Simulation summary

PET-OMat-S (machine-learned potential) gives tetragonal Zr₃W₂ (I4/mmm) an average volume per atom of 19.8 Å³ per atom.
vdW-DF2 predicts that hexagonal Sc₃PdAl₃Si₂ (P6̄2m) has an average volume per atom of 17.9 Å³ per atom.
r2SCAN+D3(BJ) gives beta-HgI₂ (at 1 GPa) an average volume per atom of 37.1 Å³ per atom. Experiment gives HgI2 (Cmc21) at ambient pressure a volume of 40.75 Å³/atom (diffraction).
GAM gives orthorhombic Y₂Se₂Te (Immm) an average volume per atom of 33.8 Å³ per atom.
r2SCAN gives rhombohedral Ba₄N₂FI (R3̄m) an average volume per atom of 27.2 Å³ per atom.
PET-MAD-S 1.6 (machine-learned potential) predicts that spinel Sc₂CdSe₄ has an average volume per atom of 25.6 Å³ per atom.
PET-MAD-S 1.6 (machine-learned potential) predicts that BeZn2S3 (Imm2) has an average volume per atom of 17.7 Å³ per atom.
PBEsol predicts that orthorhombic HfZr₂AlC₄ (Pmmm) has an average volume per atom of 12.0 Å³ per atom.
revPBE0+SOC predicts that LuSbO4 (C2/c) has an average volume per atom of 12.2 Å³ per atom.
SevenNet-l3i5 (machine-learned potential) gives orthorhombic MgLa₂ (Cmcm) (-1% biaxial strain in the (001) plane) an average volume per atom of 32.8 Å³ per atom.
MACE-MPA-0 (machine-learned potential) gives tetragonal AgAlSe₂ (P4̄m2) an average volume per atom of 25.3 Å³ per atom. Measurements on AgAlSe2 (I-42d) find a volume of 23.83 Å³/atom (diffraction).
r2SCAN predicts that Ba2SnMnO6 (Fm-3m) (remark: not the ground state) has an average volume per atom of 12.9 Å³ per atom.